Computed values

DFT-PBE predicts that ZrNi3B (space group Pm-3m) has a volume of 12 Å³/atom.
DFT-r2SCAN predicts that CsBaF3 (space group R3c) has a volume of 25 Å³/atom.
rev-vdW-DF2 gives matlockite-type barium fluoroiodide (space group P4/nmm) a volume of 28 Å³/atom. When it is measured, the volume is 28.74 Å³/atom (diffraction).
r2SCAN+rVV10 gives Mn2SnS4 (space group Cmmm) a volume of 20 Å³/atom.
r2SCAN+rVV10 predicts that Na7InS3 (space group P4/nmm) has a volume of 23 Å³/atom.
DFT-r2SCAN predicts that Li4Mg2GaAl (space group P-4m2) has a volume of 18 Å³/atom.
DFT-r2SCAN gives Rb2LiSeI (space group P4/nmm) a volume of 36 Å³/atom.
DFT-HSE06 gives Zn2Al3Sb3Se2 (space group Imm2) a volume of 27 Å³/atom.
DFT-r2SCAN gives HfSb2O6 (space group P3) a volume of 14 Å³/atom.
DFT-r2SCAN predicts that CaO2 (space group Pa-3) has a volume of 13 Å³/atom.
DFT-r2SCAN predicts that CaSc4P4 (space group I4/mmm) has a volume of 21 Å³/atom.
r2SCAN+rVV10 gives BaCd3Te4 (space group P3121) a volume of 37 Å³/atom.
DFT-r2SCAN gives Mg3B5C (space group P-62m) a volume of 9 Å³/atom.
DFT-r2SCAN gives Ba2GeC3H2 (space group R-3m) a volume of 18 Å³/atom.
DFT-r2SCAN gives ThIn (space group Pbcm) a volume of 29 Å³/atom.
DFT-r2SCAN gives L21 AgAuZn2 a volume of 16 Å³/atom. As measured, AgAuZn2 (Fm-3m) has a volume of 15.60 Å³/atom (diffraction).
DFT-r2SCAN predicts that Sc2ON (space group I41/amd) has a volume of 11 Å³/atom.
DFT-r2SCAN predicts that scheelite-type sodium bismuth tungstate (space group I-4) has a volume of 13 Å³/atom.
DFT (LDA) predicts that TaSeS (space group P3m1) has a volume of 19 Å³/atom.
DFT-r2SCAN predicts that Ni2AlSi (space group P21) has a volume of 11 Å³/atom.
DFT-r2SCAN predicts that CuBeScS3 (space group R3m) has a volume of 17 Å³/atom.
DFT-r2SCAN predicts that Li2MgSiSe4 (space group I-4) has a volume of 24 Å³/atom.
DFT-r2SCAN gives BaIn2 (space group Imma) a volume of 33 Å³/atom.
DFT-r2SCAN gives willemite-II silicon nitride a volume of 10 Å³/atom. Experimentally, Si3N4 (P63/m) has a volume of 10.39 Å³/atom (200 K, diffraction).